Task: estimate the r²SCAN result for Mg$_{2}$InSbO$_{6}$ (R3) (-2% strain applied along the [0001] axis).
Answer: onset of strong absorption (10 per μm) 4.197 eV, reflectance at 589 nm 10.28 %, refractive index at 589 nm 1.944, extinction coefficient at 589 nm 0.000, refractive index at 193 nm 2.093 and extinction coefficient at 193 nm 0.446

Task: estimate the GGA-PBEsol result for Mg$_{2}$CdO$_{3}$ (P2/m).
Answer: onset of strong absorption (10 per μm) 3.304 eV, reflectance at 589 nm 13.85 %, refractive index at 589 nm 2.186, extinction coefficient at 589 nm 0.008, refractive index at 193 nm 1.901 and extinction coefficient at 193 nm 0.721

Q: What does r2SCAN-L give for SrAsH (R3m) (-1.5% biaxial strain in the (0001) plane)?
A: The onset of strong absorption (10 per μm) is 2.042 eV, the reflectance at 589 nm is 29.21 %, the refractive index at 589 nm is 3.253, the extinction coefficient at 589 nm is 0.540, the refractive index at 193 nm is 1.743 and the extinction coefficient at 193 nm is 1.853.

Task: estimate the HSE result for CuNbO$_{3}$ (P2$_{1}$/c) ((100) plane strained biaxially by +1.6%).
Answer: onset of strong absorption (10 per μm) 2.258 eV, reflectance at 589 nm 29.53 %, refractive index at 589 nm 3.369, extinction coefficient at 589 nm 0.184, refractive index at 193 nm 2.602 and extinction coefficient at 193 nm 1.176

Task: estimate the r2SCAN+D3(BJ) result for MgAl2SnO6 (P-3m1).
Answer: onset of strong absorption (10 per μm) 5.369 eV, reflectance at 589 nm 8.635 %, refractive index at 589 nm 1.827, extinction coefficient at 589 nm 0.083, refractive index at 193 nm 1.979 and extinction coefficient at 193 nm 0.288

Q: What does r²SCAN give for Cs2Cu2ZrTe4 (C222)?
A: The onset of strong absorption (10 per μm) is 1.959 eV, the reflectance at 589 nm is 34.53 %, the refractive index at 589 nm is 3.603, the extinction coefficient at 589 nm is 0.907, the refractive index at 193 nm is 2.004 and the extinction coefficient at 193 nm is 1.450.

Task: estimate the r²SCAN result for NiAs-type BaO (P63/mmc).
Answer: onset of strong absorption (10 per μm) 4.125 eV, reflectance at 589 nm 13.32 %, refractive index at 589 nm 2.150, extinction coefficient at 589 nm 0.000 and refractive index at 193 nm 2.283
Experimentally, BaO (Fm-3m) has a refractive index of 1.9 (at 589 nm).

Q: What does HSE06+D3 give for TiSeS4 (P2/m) (-3.6% biaxial strain in the (100) plane, other dimensions held)?
A: The onset of strong absorption (10 per μm) is 1.611 eV, the reflectance at 589 nm is 50.84 %, the refractive index at 589 nm is 4.285, the extinction coefficient at 589 nm is 2.633, the refractive index at 193 nm is 1.618 and the extinction coefficient at 193 nm is 2.761.

Q: What does evGW0@r2SCAN give for LiCuBi$_{2}$O$_{2}$S$_{2}$ (P-4m2)?
A: The onset of strong absorption (10 per μm) is 2.749 eV, the reflectance at 589 nm is 27.92 %, the refractive index at 589 nm is 3.228, the extinction coefficient at 589 nm is 0.193, the refractive index at 193 nm is 2.504 and the extinction coefficient at 193 nm is 2.023.

Q: What does r²SCAN give for Al2PN (Amm2)?
A: The onset of strong absorption (10 per μm) is 2.737 eV, the reflectance at 589 nm is 25.24 %, the refractive index at 589 nm is 2.980, the extinction coefficient at 589 nm is 0.324, the refractive index at 193 nm is 2.310 and the extinction coefficient at 193 nm is 2.516.

Q: What does MS2 give for SnPt$_{2}$S$_{4}$Se$_{2}$ (P3m1)?
A: The onset of strong absorption (10 per μm) is 1.590 eV, the reflectance at 589 nm is 44.80 %, the refractive index at 589 nm is 4.158, the extinction coefficient at 589 nm is 1.877, the refractive index at 193 nm is 2.497 and the extinction coefficient at 193 nm is 1.867.

Q: What does GGA-PBEsol give for Sr3GeO (Pnma) (at 4 GPa) (remark: doubtful)?
A: The onset of strong absorption (10 per μm) is 0.635 eV.

Q: What does r²SCAN give for CaSiF6 (R-3) (+1% [0001] uniaxial strain) (remark: doubtful: it relaxed to a cell whose proportions differ from the given one's by over 8%)?
A: The onset of strong absorption (10 per μm) is 9.901 eV, the reflectance at 589 nm is 2.473 %, the refractive index at 589 nm is 1.373, the extinction coefficient at 589 nm is 0.000, the refractive index at 193 nm is 1.433 and the extinction coefficient at 193 nm is 0.000.

Task: estimate the HSE result for Ga$_{4}$PAsSb$_{2}$ (Amm2) (0.5 GPa).
Answer: onset of strong absorption (10 per μm) 2.167 eV, reflectance at 589 nm 35.07 %, refractive index at 589 nm 3.861, extinction coefficient at 589 nm 0.394, refractive index at 193 nm 1.420 and extinction coefficient at 193 nm 2.716

Q: What does HSE give for Au$_{2}$HgSiS$_{3}$Se (Cm)?
A: The onset of strong absorption (10 per μm) is 3.134 eV, the reflectance at 589 nm is 21.41 %, the refractive index at 589 nm is 2.722, the extinction coefficient at 589 nm is 0.029, the refractive index at 193 nm is 2.059 and the extinction coefficient at 193 nm is 1.597.

Q: What does GW (G0W0@HSE06) give for tetragonal AgInSe$_{2}$ (+2.4% strain applied along the [001] axis)?
A: The onset of strong absorption (10 per μm) is 2.254 eV, the reflectance at 589 nm is 24.21 %, the refractive index at 589 nm is 2.876, the extinction coefficient at 589 nm is 0.393, the refractive index at 193 nm is 2.283 and the extinction coefficient at 193 nm is 1.479.
As measured, unstrained AgInSe2 (chalcopyrite, I-42d) has a refractive index of 2.62 (at 10600 nm).

Task: estimate the r²SCAN result for Th$_{4}$N$_{2}$Bi$_{2}$SO (C222).
Answer: onset of strong absorption (10 per μm) 1.119 eV, reflectance at 589 nm 39.84 %, refractive index at 589 nm 4.015, extinction coefficient at 589 nm 1.242, refractive index at 193 nm 1.601 and extinction coefficient at 193 nm 1.750

Q: What does r²SCAN give for Cu2ZnGeS4 (copper zinc germanium sulfide) (#40)?
A: The onset of strong absorption (10 per μm) is 1.712 eV, the reflectance at 589 nm is 27.23 %, the refractive index at 589 nm is 3.003, the extinction coefficient at 589 nm is 0.693, the refractive index at 193 nm is 2.719 and the extinction coefficient at 193 nm is 1.584.
In experiments on Cu2ZnGeS4 (I-4), the refractive index is 2.65 (at 886 nm, variable-angle spectroscopic ellipsometry).

Q: What does r²SCAN give for Cd5Be3S7Te (Cm)?
A: The onset of strong absorption (10 per μm) is 3.383 eV, the reflectance at 589 nm is 19.94 %, the refractive index at 589 nm is 2.612, the extinction coefficient at 589 nm is 0.050, the refractive index at 193 nm is 2.490 and the extinction coefficient at 193 nm is 1.696.

Q: What does HSE06+D3 give for N (P6$_{3}$/mmc) (0.5 GPa)?
A: The onset of strong absorption (10 per μm) is 10.03 eV, the reflectance at 589 nm is 2.393 %, the refractive index at 589 nm is 1.366, the extinction coefficient at 589 nm is 0.000, the refractive index at 193 nm is 1.444 and the extinction coefficient at 193 nm is 0.000.
In experiments on N2 (solid) at ambient pressure, the refractive index is 1.22 (at 488 nm, 60 K).

Task: estimate the HLE17 result for ordered GaP$_{0.75}$Sb$_{0.25}$ (I-42m).
Answer: onset of strong absorption (10 per μm) 2.318 eV, reflectance at 589 nm 33.80 %, refractive index at 589 nm 3.759, extinction coefficient at 589 nm 0.251, refractive index at 193 nm 1.405 and extinction coefficient at 193 nm 2.511

Q: What does HSE give for ZrTeF$_{2}$ (Pmmn) (lattice fixed to that of ThTeF$_{2}$)?
A: The onset of strong absorption (10 per μm) is 1.732 eV, the reflectance at 589 nm is 41.86 %, the refractive index at 589 nm is 4.120, the extinction coefficient at 589 nm is 1.460, the refractive index at 193 nm is 1.597 and the extinction coefficient at 193 nm is 0.674.

Q: What does HSE give for Cs$_{2}$LiRhF$_{6}$ (Fm-3m)?
A: The onset of strong absorption (10 per μm) is 7.146 eV, the reflectance at 589 nm is 5.215 %, the refractive index at 589 nm is 1.592, the extinction coefficient at 589 nm is 0.000, the refractive index at 193 nm is 1.830 and the extinction coefficient at 193 nm is 0.000.

Q: What does DSH give for SeO2 (Pmc21) (-2% biaxial strain in the (010) plane)?
A: The onset of strong absorption (10 per μm) is 6.891 eV, the reflectance at 589 nm is 10.13 %, the refractive index at 589 nm is 1.934, the extinction coefficient at 589 nm is 0.000, the refractive index at 193 nm is 2.509 and the extinction coefficient at 193 nm is 0.000.
As measured, unstrained SeO2 (P42/mbc) has a refractive index of 1.76 (at 589 nm).